revTPSS run on Nb5Re3 (space group Im-3m) finished: formation energy = -0.25 eV per atom
the study of a defect (r²SCAN, against HSE06's band edges, with one trapped carrier's self-interaction removed) run on RbSr2Y2Ge2O8(AsO4) (space group I41/acd), Ga on Ge's site finished: impurity formation energy for a Fermi level at the center of the band gap = 0.99 eV
DFT (r2SCAN) run on Gd8Ti7O24 (space group P-1) finished: net spin moment = 1.33 Bohr magnetons per atom
r²SCAN+rVV10 run on ordered CsTe0.75Se0.25 (space group Cmmm) finished: net spin moment = 0.00 Bohr magnetons per atom
DFT (r2SCAN) run on LaPaNi2Si2 (space group P-3m1) finished: net spin moment = 0.00 Bohr magnetons per atom
r²SCAN (on a learned potential's structures, which DFT didn't relax again where its forces were small, with any size correction from that potential's own relaxations) run on rhombohedral NaNbO3 (space group R3c), ion: O, by: vacancy, directions: 3 finished: Em (O vacancy, 3D) = 0.47 eV
r²SCAN+rVV10 run on K7BiTe2 (space group Immm) finished: volume per atom = 42.3 Å³ per atom
DFT (r2SCAN) run on LiHfPtAl (space group F-43m) finished: volume per atom = 15.6 Å³ per atom
HSEsol run on Ag8In8SbTe7S7At (space group P1) finished: formation energy = -0.38 eV per atom
DFT (r2SCAN) run on K2Sc6Se9 (space group P-31m) finished: net spin moment = 0.00 Bohr magnetons per atom
the study of doping limits (r²SCAN, against HSE06's band edges) run on tetragonal SrSnO3 finished: n-type doping limit below the conduction band minimum = -0.91 eV, p-type doping limit above the VBM = 1.03 eV, min(n-type doping limit below CBM, p-type doping limit above VBM) = -0.91 eV
DFT (r2SCAN) run on YCo3 (space group R-3m) finished: volume per atom = 14.7 Å³ per atom; vs observed: volume = 14.79 Å³/atom (diffraction)
DFT (r2SCAN) run on YNiSn (space group Pnma) finished: rigidity modulus = 48 GPa, elastic modulus (E) = 124 GPa
DFT (r2SCAN) run on Nb2WRe5N12 (space group Cm) finished: formation energy = -0.36 eV per atom
DFT (r2SCAN) run on Sc2Mo3O12 (space group C2/c) finished: crystallographic density Dx = 4.62 g/cm^3, E_coh = 6.08 eV per atom
r²SCAN+rVV10 run on PbBiO2(IO3) (space group Aem2) finished: rigidity modulus = 17 GPa, elastic modulus (E) = 45 GPa
r²SCAN+rVV10 run on SrLaBiTe (space group F-43m) finished: volume per atom = 37.0 Å³ per atom
r²SCAN+rVV10 run on In4GaTe5 (space group Cmcm) finished: formation energy = -0.43 eV per atom
DFT (r2SCAN) run on C15 ZrCo2 finished: incompressibility = 165 GPa; vs observed: bulk modulus = 153 GPa
DFT (r2SCAN) run on Mg2Si (space group Fm-3m), H interstitial (H_i) (remark: may include the filling of a band) finished: binding energy of an extra hydrogen atom to the host lattice = -1.13 eV
r²SCAN+U run on olivine LiMnPO4(010) surface finished: surface energy γ = 0.80 J/m^2
r²SCAN+rVV10 run on As2S5 (space group Fdd2) finished: volume per atom = 27.5 Å³ per atom
r²SCAN+rVV10 run on Li5MgSbSe2 (space group Imm2) finished: formation energy = -1.13 eV per atom
hybrid DFT (HSE06) run on K3Mn2H2F5 (space group Immm) finished: calculated Eg = 4.66 eV
DFT (r2SCAN) run on KZr2Ir2Pt2AlAs2 (space group R-3m) finished: crystallographic density Dx = 9.90 g/cm^3, E_coh = 5.63 eV per atom, N(EF) = 0.288 per eV per atom
DFT (r2SCAN) run on Tl3TeO3F3 (space group R3m) finished: net spin moment = 0.00 Bohr magnetons per atom
DFT (r2SCAN) run on Th4PdAu (space group I422) finished: volume per atom = 27.2 Å³ per atom
r²SCAN+rVV10 run on Sm5Ag2Sb (space group I4/mcm) finished: formation energy = -0.51 eV per atom
DFT (r2SCAN) run on Ni2HfGa (space group P63/mmc) finished: crystallographic density Dx = 10.79 g/cm^3, energy above the convex hull of competing phases = -25 meV/atom, E_coh = 5.25 eV per atom, N(EF) = 0.56 per eV per atom
a fit to the RPA's screening (on r²SCAN's bands) run on Cd4BeTe5 (space group I-4) finished: inverse range of the dielectric screening = 1.15 Å⁻¹
DFT (r2SCAN) run on ScNb2Os4Al(100) surface (space group P4/mmm) finished: surface energy γ = 2.82 J/m^2
DFT (r2SCAN) run on Mg2Co12Ni8GaB6 (space group Fm-3m) finished: largest atomic magnetic moment = 1.62 μB, saturation magnetization = 0.81 T, spin polarization ratio at the Fermi energy (absolute value) = 42 %, ferromagnetic stabilization energy relative to the lowest competing magnetic order = 68.7 meV per magnetic atom